compound & space group & case & experiment & theory & remark & result \\
\hline
BiHAt$_2$ & P6$_3$/mmc, No. 194 & - & - & rVV10 & - & orientationally averaged effective hole mass (harmonic average) 0.256 m₀ \\
HfIrCu & Cmcm, No. 63 & under biaxial strain of -0.8% in the (010) plane & - & AM05 & - & density of states within about 0.2 eV of the Fermi energy 0.555 states/eV per atom; strain energy per atom 2.004 meV per atom; mean in-plane stress σ$_∥$ (positive = tensile) -2.437 GPa \\
ordered W$_{0.5}$Mo$_{0.5}$Ru & P4/mmm, No. 123 & - & - & r²SCAN & - & bulk modulus 311 GPa \\
Na2LiAs & P63/mmc & - & - & GGA-PBEsol & - & formation enthalpy -0.50 eV atom⁻¹ \\
LiNiAl$_2$ & Fm-3m, No. 225 & - & - & HSE & - & computed VBM–CBM gap 0.00 eV \\
AuCrS2 & R-3m & - & AuCrS2 (R3m): volume 18.78 Å³/atom (diffraction) & HSE & - & volume 19.4 Å^3/atom \\
BeZn3SeTe3 & Pmm2 & - & - & GGA-PBEsol & - & static ε$_r$ 10.9 \\
BaAu$_3$ & R-3m, No. 166 & - & - & r2SCAN+SOC & - & density of states within about 0.2 eV of the Fermi energy 0.285 states/eV per atom \\
ordered Ga$_{0.5}$Al$_{0.5}$P$_{0.5}$As$_{0.5}$ & R3m, No. 160 & - & - & HSE & - & volume 21.6 Å^3/atom \\
TiV$_3$C$_2$P$_2$ & P3m1, No. 156 & - & - & HSE & - & wavenumber of the lowest-lying optical phonon at the Brillouin zone centre (negative if imaginary) 173.3 1/cm \\
BaNiF$_6$ & R-3m, No. 166 & uniaxial [1-100] strain of +1% & - & GGA-PBEsol & - & volume 13.4 Å^3/atom \\
Ca$_2$Sn & Fm-3m, No. 225 & in the unit cell of Ca$_2$Ge & - & r²SCAN & without LO-TO splitting & highest phonon wavenumber at q = 0 (without LO–TO splitting) 211 1/cm \\
Ga3In2P4Sb & Cm & on the lattice of Ga3In2As4Sb & - & HSE03 & - & computed direct gap E$_g$,dir 0.559 eV \\
orthorhombic black P & - & [100]–[001] shear strain: +4.5% & - & HSE06+D3(BJ) & - & wavenumber of the lowest-lying optical phonon at the Brillouin zone centre (negative if imaginary) 66.14 1/cm \\
ordered PbS$_{0.5}$Se$_{0.25}$Te$_{0.25}$ & R3m, No. 160 & - & - & r²SCAN & doubtful & average electron effective mass 0.15 m₀ \\
MgYNO & Pmc2$_1$, No. 26 & - & - & r2SCAN+D3(BJ)-ATM & - & computed VBM–CBM gap 1.97 eV \\